DFT results

hexagonal LaNiIn (space group P-62m) by DFT (r2SCAN) → average volume per atom 22 Å3/atom
V3Mo2Cr4 (space group P-3m1) by DFT (LDA) (remark: doubtful: it includes the strain energy of another functional's geometry) → E_form 0.0 eV atom⁻¹
tetragonal CoAg2Cu2 (space group I4/mmm) by DFT (LDA) → calculated VBM–CBM gap 0.0 eV
Ni6In2Sn4BiSb (space group P1) by DFT (r2SCAN) → crystal density 9.095 g cm⁻³, average distance from each atom to its closest neighbor 2.592 Å, cell parameter a 6.434 Å, lattice parameter b 6.685 Å, unit-cell parameter c 6.690 Å, mean distance between the In site and its first-shell neighbors 2.881 Å
monoclinic HfTiS3Se (space group Cm) by r²SCAN+rVV10 (remark: doubtful) → effective mass of electrons 0.53 m₀
In2ScBN4 (space group R3m) by SG4 → average volume per atom 13 Å3/atom
rhombohedral RbLaSe2 (space group R-3m) by PBEsol+D3 → average volume per atom 33 Å3/atom; vs experimental value: volume = 33.60 Å³/atom (153 K, diffraction)
trigonal In3As2Sb (space group P-3m1), -1.2% uniaxial strain along [0001] by DFT (r2SCAN) → D(E) averaged from about 0.2 eV below to about 0.2 eV above E_F 0.442 states/eV per atom, strain energy E_s 0.854 meV per atom, uniaxial stress σ (positive in tension) -0.747 GPa
rhombohedral V6Ru7 (space group R-3m), +1.5% uniaxial strain along [0001] by DFT (r2SCAN) → calculated VBM–CBM gap 0.0 eV
hexagonal Co4PtNi (space group P-6m2) by HSEsol → D(E) averaged from about 0.2 eV below to about 0.2 eV above E_F 0.291 states/eV per atom, spin polarization near E_F -15.30 %, largest single-site spin moment (m_max) 2.221 μ_B
MnCdGe2As4 (space group I-4) by MACE-MPA-0 (machine-learned potential) (remark: without LO-TO splitting) → highest Γ-point phonon frequency 236 cm^-1
PdAu4Ag3 (space group I4/mmm), +1.2% biaxial strain in the (001) plane by DFT (r2SCAN) → D(E) averaged from about 0.2 eV below to about 0.2 eV above E_F 0.284 states/eV per atom, strain energy E_s 1.046 meV per atom, average in-plane stress (σ_xx + σ_yy)/2 (tensile > 0) 0.767 GPa
triclinic C14H16P2S6 (space group P-1), at 4 GPa by HSE06+D3(BJ) → average volume per atom 10 Å3/atom
cubic PtNi3Al4 (space group Im-3m) by DFT (LDA) → D(E) averaged from about 0.2 eV below to about 0.2 eV above E_F 0.381 states/eV per atom
monoclinic CaPb2O5 (space group C2/c) by mBJ → calculated VBM–CBM gap 1.6 eV
monoclinic ScBi3Ru2O9 (space group C2/m) by hybrid DFT (HSE06) → average volume per atom 13 Å3/atom
MoCo2NiSi5 (space group Cm), +1% uniaxial strain along [001] by DFT (LDA) → calculated VBM–CBM gap 0.0 eV
orthorhombic Na2SiS3 (space group Cmc21) by PET-MAD-S 1.6 (machine-learned potential) → E_form -1.2 eV atom⁻¹
C10H4Cl2N2S (space group P-1) by PET-MAD-S 1.6+D3(BJ) (machine-learned potential) → average volume per atom 13 Å3/atom; vs experimental value: volume = 13.25 Å³/atom (299 K, diffraction)
BaCu2P2 (space group I4/mmm), +3.6% biaxial strain in the (100) plane by DFT (r2SCAN) → unit-cell parameter c 12.46 Å, crystal density 5.338 g cm⁻³, average distance from each atom to its closest neighbor 2.551 Å, shortest center-to-vertex distance in the Ba coordination polyhedron 3.422 Å, largest Ba–ligand distance in the first coordination shell 3.760 Å, strain perpendicular to the (100) plane -1.661 %
Ni2CuPb (space group Fm-3m) by DFT (r2SCAN) → crystal density 11.74 g cm⁻³, average distance from each atom to its closest neighbor 2.612 Å, cell parameter a 6.033 Å, mean distance between the lead site and the 8 closest atoms 2.612 Å
tetragonal Au4Cu3Li (space group I4/mmm) by DFT-PBEsol → K_0 143 GPa
cubic AuGa2 (space group Fm-3m) by AM05 → calculated VBM–CBM gap 0.0 eV; vs experimental value: band gap = 0 eV (CaF2 type, a metal, no gap)
monoclinic K2CdGeSe3S (space group P2) by DFT (r2SCAN) → relative energy E_rel (reference: Cm ordering) 0.617 meV per atom
monoclinic SiH3F (space group P21/c), +2.25% shear strain between [001] and [010] by DFT (LDA) → effective mass of electrons 1.10 m₀
As2S2Se (space group R3m), +1% biaxial strain in the (0001) plane by HSE06+D3 → effective mass of electrons 0.19 m₀
Sn5Si3 (space group P-4m2), +3.38% shear strain between [110] and [001] by DFT (r2SCAN) → average distance from each atom to its closest neighbor 2.613 Å, shortest center-to-vertex distance in the Sn coordination polyhedron 2.609 Å, largest Sn–ligand distance in the first coordination shell 2.795 Å
HfTiS2Se2 (space group P-3m1) by MN15-L → D(E) averaged from about 0.2 eV below to about 0.2 eV above E_F 0.174 states/eV per atom
tetragonal HfZr2Cu (space group P4/mmm) by DFT (r2SCAN) → D(E) averaged from about 0.2 eV below to about 0.2 eV above E_F 0.739 states/eV per atom, shear modulus (VRH average) 48.29 GPa, VRH-averaged elastic modulus E 126.5 GPa, elastic stiffness c11 182.6 GPa, elastic stiffness c12 57.52 GPa, elastic stiffness c13 91.96 GPa
tetragonal UBiTe (space group P4/nmm), +3% biaxial strain in the (001) plane by HISS → largest single-site spin moment (m_max) 2.795 μ_B
orthorhombic In2AuSb (space group Amm2) by PET-OMat-S (machine-learned potential) (remark: doubtful: it relaxed to a cell whose proportions differ from the given one's by over 8%) → E_form -0.1 eV atom⁻¹
wolframite-type GaTaO4, +3% biaxial strain in the (001) plane, other dimensions held by DFT (r2SCAN) → average in-plane stress (σ_xx + σ_yy)/2 (tensile > 0) 13.18 GPa